Simulation summary

| Crystal | Space group | Case | experimental value | Method | Remark | Result |
|---|---|---|---|---|---|---|
| intermetallic TiAu2 | #139 | - | - | DFT-r2SCAN | - | total magnetic moment per atom 0.2 μB per atom |
| Zr2CS MAX phase | P63/mmc | - | - | TPSS | - | electronic density of states near the Fermi level (within about 0.2 eV) 0.210 states/eV per atom |
| intermetallic RbBi2 | #227 | - | - | DFT-PBE | doubtful: it includes the strain energy of another functional's geometry | heat of formation -0.3 eV per atom |
| SnSiO4 | #3 | - | - | MACE-MPA-0 (machine-learned potential) | - | arithmetic mean of the Voigt and Reuss shear moduli 19.11 GPa; VRH-averaged elastic modulus E 48.45 GPa |
| WMo3Se3Te5 | P3m1 | - | - | DFT (LDA) | - | effective mass of electrons 0.47 mₑ |
| Cu2SeTe | - | 2D sheet | - | DFT-r2SCAN | doubtful | E_vac − EF 5.8 eV |
| rubidium sodium vanadium fluoride Rb2NaV3F12 | #166 | - | - | PBE+U | - | cell volume per atom 17 Å³/atom |
| SnAlPbLaO6 | #216 | - | - | MACE-MPA-0 (machine-learned potential) | - | heat of formation -2.4 eV per atom |
| yttrium iodide YI | #164 | - | - | r²SCAN+D3(BJ) | - | stiffness matrix element C13 8.77 GPa; stiffness matrix element C33 37.73 GPa; stiffness matrix element C44 6.62 GPa; Voigt-Reuss-Hill Poisson ratio ν_VRH 0.358 |
| GaBNP | P-6m2 | - | - | PBE+D3(BJ) | - | heat of formation -0.1 eV per atom |
| intermetallic MnZn3 | #123 | under biaxial strain of +0.8% in the (001) plane | - | DFT-PBE | - | (001) out-of-plane strain -0.851 % |
| B6O | #166 | - | - | r²SCAN+rVV10 | doubtful | directional harmonic mean hole mass ⟨1/mh*⟩⁻¹ 0.508 mₑ |
| cubic TiBaO3 | #221 | [001]–[110] shear strain: +2.25% | - | rigid-ion Morse (force field) | - | elastic strain energy 2.644 meV per atom; shear stress 2.937 GPa |
| Pb2Zn2SeTe3 | Pmmm | on the lattice of Pb2Sn2SeTe3 | - | DFT-PBEsol | - | calculated bandgap energy 0.0 eV |
| C14 Laves phase Fe2Ti | #194 | +2.4% uniaxial deformation along [0001] | - | EAM (force field) | - | elastic strain energy 5.311 meV per atom; axial stress under uniaxial loading (tensile positive) 5.332 GPa |
| lutetium yttrium titanium oxide LuYTi2O6 | #123 | - | - | SevenNet-0 (machine-learned potential) | without LO-TO splitting | highest optical phonon frequency at Γ 702 cm-1 |
| intermetallic WMo3 | #166 | -2.4% uniaxial deformation along [1-100] | - | EAM (force field) | - | elastic strain energy 10.06 meV per atom; axial stress under uniaxial loading (tensile positive) -8.620 GPa |
| CuPt-ordered AlInP2 | - | +2.25% uniaxial deformation along [11-20] | - | DFT-PBE | - | a-axis lattice constant 4.049 Å; unit-cell parameter c 19.80 Å; theoretical density 3.558 g cm⁻³; avg. NN distance rNN 2.429 Å; shortest In nearest-neighbour distance 2.531 Å; longest In bond length in the first coordination shell 2.583 Å |
| calcium cadmium germanide CaCdGe | #189 | with the lattice vectors of CaCdPb | - | DFT-PBEsol | doubtful | electronic density of states near the Fermi level (within about 0.2 eV) 0.201 states/eV per atom |
| Sb4S3Te3 | C2/m | -2.4% uniaxial strain along [001] | - | PBE+D3(BJ) | - | elastic strain energy 2.688 meV per atom; axial stress under uniaxial loading (tensile positive) -1.245 GPa |
| SnGeO2 | #129 | - | - | rev-vdW-DF2 | - | effective mass of electrons 0.29 mₑ |
| magnesium mercury zinc selenide MgHg2ZnSe4 | #121 | - | - | DFT-PBEsol | - | energy relative to the Pmm2 ordering 1.802 meV per atom |
| Mg3Zn2S5 | Immm | -1% uniaxial strain along [010] | - | DFT-PBEsol | doubtful | directional harmonic mean hole mass ⟨1/mh*⟩⁻¹ 0.532 mₑ |
| potassium platinum nickel hydride K4PtNiH4 | #123 | -1% uniaxial deformation along [110] | - | DFT-PBE | doubtful: the gap is so narrow that the bands may be crossed or inverted | calculated smallest valence-to-conduction band gap at the same k-point 0.060 eV |
| gallium antimonide GaSb | - | under biaxial strain of -2% in the (001) plane | - | DFT-r2SCAN | - | cell volume per atom 28 Å³/atom |
| Ni2Pt2SiGe3 | #6 | - | - | PET-OMat-S (machine-learned potential) | - | arithmetic mean of the Voigt and Reuss shear moduli 52.53 GPa; VRH-averaged elastic modulus E 140.2 GPa; Voigt-Reuss-Hill Poisson ratio ν_VRH 0.335; vL (polycrystal) 4.490 km s⁻¹; polycrystalline transverse sound velocity 2.238 km s⁻¹; Debye temperature from elastic constants 303.8 K |
| tantalum niobium carbide Ta2NbC3 | #174 | - | - | revPBE | without LO-TO splitting | highest optical phonon frequency at Γ 772 cm-1 |
| tin carbide SnC | #156 | - | - | MACE-MPA-0 (machine-learned potential) | - | structural energy difference relative to the P63mc form -0.29 meV per atom |
| InAlAsSb | R3m | at 0.5 GPa | - | DFT-PBE | - | cell volume per atom 29 Å³/atom |
| silver sulfide AgS | #15 | - | - | DFT (LDA) | - | electronic density of states near the Fermi level (within about 0.2 eV) 0.381 states/eV per atom; ⟨vF⟩ 5.874 10⁵ m/s |
| manganese cobalt boride MnCoB2 | #31 | -0.8% uniaxial deformation along [100] | unstrained Co0.5Mn0.5B (alloy, Pnma): saturation moment per atom = 0.4245 μB (VSM) | DFT-PBE | - | total magnetic moment per atom 0.5 μB per atom |
| intermetallic Sc2AgSn | #216 | - | - | DFT (LDA) | - | heat of formation -0.1 eV per atom |